Within LDA, chalcopyrite AgInSe$_2$ (space group I$\bar{4}$2d) is found to have a C44 of 19.80 GPa, a Poisson's ratio (Hill) of 0.399, a longitudinal wave speed c$_L$ in a polycrystal of 3.732 km/s, an aggregate shear-wave velocity V$_S$ of 1.531 km/s and a Debye characteristic temperature from elastic data of 172.3 K. In the lab, AgInSe2 (I-42d) shows a longitudinal speed of sound of 3.296 km/s (tetragonal chalcopyrite, ceramic, ultrasonic resonance interference), a transverse speed of sound of 1.51 km/s (by ultrasonic resonance interference, on a polycrystal) and a Debye temperature of 138 K (chalcopyrite, single crystal).
Ga2S3 (space group I41md) was studied in SevenNet-0 (machine-learned potential), where its C44 equals 15.64 GPa, its Poisson's ratio (Hill) equals 0.265, its longitudinal wave speed c$_L$ in a polycrystal equals 3.842 km/s, its aggregate shear-wave velocity V$_S$ equals 2.171 km/s and its Debye characteristic temperature from elastic data equals 244.0 K.